| compound | space group | case | functional | remark | result | experimental value |
|---|---|---|---|---|---|---|
| ScIrSn | No. 216 | - | MACE-MPA-0 (machine-learned potential) | - | shear modulus (VRH average) 28.76 GPa; VRH Young's modulus 78.50 GPa; elastic stiffness constant C11 129.8 GPa; elastic stiffness constant C12 80.36 GPa; elastic stiffness constant C44 31.81 GPa; VRH Poisson's ratio 0.365 | - |
| LuInC3N6 | No. 146 | - | HSE06 hybrid DFT | - | incompressibility 61 GPa | - |
| Ba2GaNbO6 | No. 225 | - | DFT (PBEsol) | - | Debye temperature derived from elastic moduli 513.2 K | - |
| RhIn2 | No. 140 | - | HSE06 hybrid DFT | - | formation enthalpy -0.51 eV atom⁻¹ | - |
| CePdBi | No. 194 | - | DFT (PBEsol) | - | D(E) averaged from about 0.2 eV below to about 0.2 eV above E_F 2.526 states/eV per atom; electron spin polarization in an energy window around E_F 95.54 %; max. atomic spin moment m_s 0.896 μ_B | - |
| disodium peroxide | No. 189 | - | r2SCAN meta-GGA | - | volume 12.1 Å^3/atom | volume = 12.40 Å³/atom (diffraction) |
| Cs2SiS3 | No. 12 | -1.5% uniaxial strain parallel to [010] | DFT (PBEsol) | - | volume 32.1 Å^3/atom | - |
| La2AuNi2 | No. 71 | - | r2SCAN+rVV10 | - | volume 20.4 Å^3/atom | - |
| LaNaOSe | No. 129 | - | r2SCAN+D3(BJ)-ATM | without LO-TO splitting | highest phonon wavenumber at q = 0 (without LO–TO splitting) 462 1/cm | - |
| WMoCrC3 | P-6 | - | PET-OMat-S (machine-learned potential) | without LO-TO splitting | highest phonon wavenumber at q = 0 (without LO–TO splitting) 676 1/cm | - |
| MgZnS2 | R3m | -4.5% biaxial strain in the (0001) plane | r2SCAN meta-GGA | - | lattice parameter along the a axis 3.725 Å; lattice constant c 19.77 Å; crystallographic density D_x 3.226 g cm⁻³; avg. NN distance r_NN 2.325 Å; shortest Mg nearest-neighbour distance 2.365 Å; maximum first-shell bond length around magnesium 2.436 Å | - |
| Sc6AlGaN2 | Fm-3m | - | HSE06 hybrid DFT | - | theoretical E_g 0.00 eV | - |